{"formula": "VTiO4", "sg": "Pnc2", "case": "-1.2% biaxial strain parallel to (100)", "xc": "DFT (PBEsol)", "DOS near EF (about ±0.4 eV) [states/eV per atom]": 0.424, "spin polarization near EF [%]": 90.79, "maximum local spin moment [Bohr magnetons]": 0.936, "total energy per atom referenced to zero strain [meV per atom]": 3.753, "average in-plane normal stress (+ tensile, − compressive) [GPa]": -4.794}
{"formula": "Ta2NbTi2C5", "sg": "R3m", "case": "-3% uniaxial strain parallel to [1-100]", "xc": "PET-OMat-S (machine-learned potential)", "total energy per atom referenced to zero strain [meV per atom]": 13.23, "σ_uniaxial (tensile > 0) [GPa]": -13.09}
{"formula": "MnCr2P3", "sg": "P-3m1", "xc": "DFT (PBEsol)", "spin polarization near EF [%]": 8.73, "maximum local spin moment [Bohr magnetons]": 1.285}
{"formula": "Hf2NiAgF11", "sg": "C2/m", "xc": "PBE+U", "maximum local spin moment [Bohr magnetons]": 1.860}
{"formula": "Ru2LaKO6", "sg": "Amm2", "case": "+4.5% biaxial strain parallel to (001)", "xc": "DFT (PBEsol)", "total energy per atom referenced to zero strain [meV per atom]": 50.07, "average in-plane normal stress (+ tensile, − compressive) [GPa]": 14.36}
{"formula": "GeSiO4", "sg": "Imm2", "case": "external pressure of 5 GPa", "xc": "HSE06@PBE", "calculated electronic band gap [eV]": 6.2}
{"formula": "Sc3GaO6", "sg": "R-3", "case": "external pressure of 6 GPa", "xc": "WC", "calculated Eg^dir [eV]": 4.406}
{"formula": "ZrSiO4", "sg": "Cmmm", "case": "external pressure of 6 GPa", "lab value": "ZrSiO4 (I41/amd) at ambient pressure: volume 10.90 Å³/atom (diffraction)", "xc": "r2SCAN meta-GGA", "average volume per atom [Å3/atom]": 10}
{"formula": "SnWTe4", "sg": "P3m1", "xc": "r2SCAN+rVV10+SOC", "DOS near EF (about ±0.2 eV) [states/eV per atom]": 0.608}
{"formula": "Bi2GaIn", "sg": "R3m", "case": "in the unit cell of InGaSb2", "xc": "RPBE+D3", "calculated electronic band gap [eV]": 0.0}
{"formula": "TaNaSO2", "sg": "P4/mmm", "case": "-2% biaxial strain parallel to (110)", "xc": "WC", "calculated electronic band gap [eV]": 1.3}
{"formula": "AgLaOS", "sg": "P3m1", "case": "+1.6% biaxial strain parallel to (0001)", "lab value": "unstrained AgLaOS (P4/nmm): density 6.3 g/cm³ (directly measured, not from X-ray cell, measured density)", "xc": "DFT (PBE)", "a-axis length [Å]": 4.263, "cell parameter along the c axis [Å]": 5.833, "crystal density [g cm⁻³]": 5.332, "nearest-neighbor distance averaged over all atoms [Å]": 2.462, "minimum distance from O to its nearest neighbors [Å]": 2.462, "longest O–neighbour distance in the first coordination sphere [Å]": 2.462}
{"formula": "GaInSe2", "sg": "P-6m2", "xc": "PBE+D3(BJ)", "average volume per atom [Å3/atom]": 27}
{"formula": "TaYO4", "sg": "P2_1", "lab value": "TaYO4 (M' monoclinic, P2/c): formation enthalpy -2067 kJ/mol (powder, 298 K, oxide melt solution calorimetry with literature oxide enthalpies)", "xc": "MS2", "remark": "doubtful: it includes the strain energy of another functional's geometry", "E_form [eV per atom]": -3.4}
{"formula": "gray tin (Sn)", "case": "biaxially strained by +1% in the (111) plane, cell otherwise fixed", "xc": "MACE-MPA-0 (machine-learned potential)", "total energy per atom referenced to zero strain [meV per atom]": 1.746, "average in-plane normal stress (+ tensile, − compressive) [GPa]": 0.761}
{"formula": "NiTiSi4", "sg": "P4/mmm", "case": "in the unit cell of CoNiSi4", "xc": "r2SCAN meta-GGA", "DOS near EF (about ±0.2 eV) [states/eV per atom]": 0.372}
{"formula": "NbTi2N3", "sg": "Immm", "case": "+1.5% biaxial strain parallel to (001)", "xc": "DFT (PBEsol)", "DOS near EF (about ±0.2 eV) [states/eV per atom]": 0.415, "total energy per atom referenced to zero strain [meV per atom]": 7.148, "average in-plane normal stress (+ tensile, − compressive) [GPa]": 8.435}
{"formula": "Si7Ge3Sn4", "sg": "Imm2", "case": "+1.5% uniaxial strain parallel to [010]", "xc": "DFT (PBEsol)", "DOS near EF (about ±0.4 eV) [states/eV per atom]": 0.109, "total energy per atom referenced to zero strain [meV per atom]": 1.547, "σ_uniaxial (tensile > 0) [GPa]": 1.343}
{"formula": "ZnCd3Te2Se2", "sg": "Cmm2", "case": "ε = +1.5% along [010], all other strain components zero", "xc": "revPBE+D3", "directional harmonic mean hole mass ⟨1/mh*⟩⁻¹ [mₑ]": 0.187}
{"formula": "HfS2", "case": "ultrathin sheet", "xc": "DFT-LDA", "IP [eV]": 6.4}
{"formula": "Pb2OF2", "sg": "C2/m", "case": "in the unit cell of Sn2OF2", "xc": "DFT-LDA", "directional harmonic mean hole mass ⟨1/mh*⟩⁻¹ [mₑ]": 0.790}
{"formula": "GeS", "sg": "R3m", "xc": "PET-OMAD-S (machine-learned potential)", "polycrystalline shear modulus in the Voigt-Reuss-Hill approximation [GPa]": 31.39, "polycrystalline Young's modulus (Hill) [GPa]": 78.12, "elastic stiffness coefficient c11 [GPa]": 109.7, "elastic stiffness coefficient c12 [GPa]": 28.87, "elastic stiffness coefficient c13 [GPa]": 38.50, "elastic stiffness coefficient c33 [GPa]": 52.47}
{"formula": "ZrTaSi2", "sg": "P4/mmm", "xc": "MACE-MPA-0 (machine-learned potential)", "lowest optical-branch frequency at the BZ center (negative for an imaginary mode) [cm-1]": 75.35}
{"formula": "vacancy-ordered double perovskite Cs2PbCl6", "sg": "Fm-3m", "lab value": "volume 31.38 Å³/atom (diffraction)", "xc": "RPBE", "average volume per atom [Å3/atom]": 36}